Computed values

| Crystal | Space group | Case | lab value | Method | Average volume per atom [Å3/atom] |
|---|---|---|---|---|---|
| ilmenite-type ZnTiO3 | - | -1% axial strain in the [0001] direction | - | hybrid DFT (HSE06) | 10 |
| Pb3Cd2S5 | #139 | - | - | hybrid DFT (HSE06) | 24 |
| NbC | F-43m | - | NbC (Fm-3m): volume = 11.16 Å³/atom (diffraction) | DFT-PBEsol | 14 |
| Ti4SnSb | #187 | - | - | DFT (r2SCAN) | 18 |
| CI4 | #121 | -0.8% axial strain in the [110] direction | - | PET-MAD-S 1.6+D3(BJ) (machine-learned potential) | 36 |
| RbAuF4 | #123 | under 10 GPa pressure | RbAuF4 (I4/mcm) at ambient pressure: volume = 18.86 Å³/atom (diffraction) | MS0 | 17 |
| MgTi2O4 | #227 | +2.4% axial strain in the [111] direction | - | GFN1-xTB (tight binding) | 9 |
| LaNi7O12 | Im-3 | at 6 GPa | - | PET-OMat-S (machine-learned potential) | 10 |